Computed values

ordered W<sub>0.5</sub>Mo<sub>0.5</sub>S<sub>2</sub> in P-6m2, biaxially strained by +1.5% in the (0001) plane; vdW-DF3-opt2; calculated band gap: 0.7 eV [measured: unstrained W0.5Mo0.5S2 (alloy, P63/mmc): band gap = 1.4 eV (photoluminescence at ambient conditions)]
pyrochlore Ge<sub>2</sub>In<sub>2</sub>O<sub>7</sub>; r2SCAN; energy of formation: -1.8 eV per atom
RbScTe<sub>2</sub> in P6<sub>3</sub>/mmc; PBEsol; static permittivity: 16
Br<sub>6</sub>CrCu<sub>2</sub> in R-3; rVV10; density: 4.942 g/cm³; mean distance to the nearest neighbour: 2.566 Å; lattice constant a: 6.504 Å; lattice constant c: 18.12 Å; mean distance from the Cr site to its 6 nearest neighbours: 2.540 Å
Zr4B2SbS in P-6m2; r2SCAN (remark: doubtful); resistivity from phonons at 300 K (in the basal plane): 25.31 μΩ cm; resistivity from phonons at 300 K (along c): 117.5 μΩ cm; electrons' mean free path at 300 K: 6.837 nm
InZn<sub>5</sub> in P4/mmm; PET-OMAD-S (machine-learned potential) (remark: without LO-TO splitting); top optical phonon: 171 cm⁻¹
ordered Mg<sub>0.8</sub>Cd<sub>0.2</sub>Se in R3m; PBE0+SOC; calculated band gap: 3.2 eV
InSc<sub>5</sub> in P-62m; PET-OMat-S (machine-learned potential); bulk modulus: 56 GPa
NaOSbSr<sub>2</sub> in P4/mmm; r2SCAN; mean electron mass: 0.18 electron masses
AlCa<sub>3</sub>Ga<sub>2</sub>NbO<sub>14</sub>Si<sub>2</sub> in C2, +0.5% uniaxial deformation along [100]; r2SCAN; lattice constant a: 14.06 Å; lattice constant b: 8.047 Å; lattice constant c: 4.951 Å; density: 3.912 g/cm³; mean distance to the nearest neighbour: 1.807 Å; shortest distance from Ga to its first shell of neighbours: 1.830 Å
SbSeS in Cm; HSE06+D3(BJ); calculated band gap: 1.5 eV
Cu<sub>8</sub>NbV in Cmmm; PBEsol; energy of formation: 0.0 eV per atom
AgIn2AsSe2 in I-4m2; r2SCAN; lowest optical phonon at the zone centre (negative if imaginary): 30.58 cm⁻¹
AgAlAu<sub>2</sub> in Cmmm, constrained to the Au<sub>2</sub>AgZn lattice; HSE06; calculated band gap: 0.0 eV
BN in Fm-3m; LDA; volume: 5 Å³ per atom [measured: BN (F-43m): volume = 5.91 Å³/atom (diffraction)]
As<sub>2</sub>LaNi<sub>2</sub>Zn in P-3m1, constrained to the MgLaNi<sub>2</sub>As<sub>2</sub> lattice; r2SCAN; resistivity from phonons at 300 K (in the basal plane): 83.64 μΩ cm; resistivity from phonons at 300 K (along c): 98.01 μΩ cm; electron-phonon coupling constant λ: 0.839; electrons' mean free path at 300 K: 2.533 nm
ZnGa2SiAsP3 in Cm; PBEsol; volume: 20 Å³ per atom
AsMg<sub>2</sub>P<sub>3</sub>Si<sub>2</sub> in C2; LDA; mean electron mass: 0.34 electron masses
ordered Sc<sub>0.625</sub>Ga<sub>0.375</sub>N in P4mm; r2SCAN+D3(BJ)-ATM; volume: 11 Å³ per atom
PbFe2I6 in C2/m; rVV10 (remark: without LO-TO splitting); top optical phonon: 151 cm⁻¹
L12 Ag<sub>3</sub>In, -1% uniaxial deformation along [111]; PET-OMAD-S (machine-learned potential) (remark: without LO-TO splitting); top optical phonon: 159 cm⁻¹
Fe2CuAl3 in P4/mmm, +1.5% uniaxial strain along [110]; PBEsol; net moment: 0.1 μB per atom
InNaSTe in Cc; WC (remark: doubtful); hole mass (harmonic mean over directions): 0.502 m_e
Zr3Ti3CuSe2 in P-62m; PBEsol; bulk modulus: 142 GPa
AgCaCuSi<sub>2</sub> in I-4m2; LDA; lowest optical phonon at the zone centre (negative if imaginary): 104.0 cm⁻¹
B<sub>4</sub>Ni in R-3m; r2SCAN; volume: 7 Å³ per atom
Na2InSbI5Br in P1; r2SCAN; mean distance from Br to its 4 nearest neighbours: 3.050 Å
hexagonal diamond Sn in P63/mmc, -1% biaxial strain in the (0001) plane; PBEsol; volume: 34 Å³ per atom [measured: unstrained Sn (I41/amd): volume = 27.06 Å³/atom (298 K, diffraction)]
Ga<sub>2</sub>PtRhTi<sub>2</sub> in P-6m2; MS-PBEl; density of states within about 0.2 eV of the Fermi level: 0.596 states/eV per atom
AlCW<sub>2</sub> in P6<sub>3</sub>/mmc, biaxially strained by -2.25% in the (10-10) plane; LDA; calculated band gap: 0.0 eV
F<sub>6</sub>KLiPd in P312; PBEsol+DMFT; largest lasting moment of a d shell in the paramagnet: 0.037 μB; largest instantaneous moment of a d shell: 1.007 μB
La3BiSe3 in C2/m; r2SCAN; lowest optical phonon at the zone centre (negative if imaginary): 27.83 cm⁻¹